DFT results

| Crystal | Symmetry | Method | Bulk modulus B [GPa] | measured |
|---|---|---|---|---|
| InPd2Li2 | R-3m | r2SCAN+rVV10 | 85 | - |
| SrMo2O12As2 | P2_1/c | r2SCAN | 60 | - |
| TiHfZnO5 | Pmma | r2SCAN | 176 | - |
| ZnNa2GeO4 | Pna2_1 | r2SCAN | 74 | - |
| LiSiON | Pca2_1 | r2SCAN | 112 | - |
| AlSr3O4F | I4/mcm | r2SCAN | 100 | - |
| Bi2O3 | P1 | r2SCAN | 44 | Bi2O3 (alpha, monoclinic, P21/c): bulk modulus = 85.4 GPa (powder, 300 K, high-pressure synchrotron XRD) |
| BiMg2K2Sb | P4mm | r2SCAN | 24 | - |